Calculated properties

delafossite silver aluminum oxide [R-3m, No. 166] by HSE06 => theoretical E_g 2.84 eV; vs observed: optical gap 3.6 eV (powder, diffuse reflectance)
cesium aluminate [Fd-3m, No. 227] by r2SCANh => theoretical E_g 6.24 eV
TaAsO6Te [P21, No. 4] by DD-RSH-CAM with spin-orbit coupling => theoretical E_g 5.60 eV
SnK2Te3 [Cmcm, No. 63] by r2SCAN => theoretical E_g 0.00 eV
AlGaZnSiAs4 [I-4, No. 82] by HSEsol => theoretical E_g 1.71 eV
Rb3C6F2 [P-3m1] by r2SCAN => theoretical E_g 0.00 eV
ZnAg4 [P213, No. 198] by r2SCAN => theoretical E_g 0.00 eV
NaDy2NbO6 [P21/c] by r2SCAN+rVV10 (remark: 4f levels left out) => theoretical E_g 4.19 eV
Rb2Si2O5 [C2/c] by HSE06 => theoretical E_g 6.42 eV
RbMn4O8 [C2/m] by HSE06 => theoretical E_g 1.61 eV
TaTmSr2O6 [P21/c, No. 14] by r2SCAN (remark: 4f levels left out) => theoretical E_g 4.45 eV
YHF2 [Fm-3m, No. 225] by DD-RSH-CAM with spin-orbit coupling => theoretical E_g 5.49 eV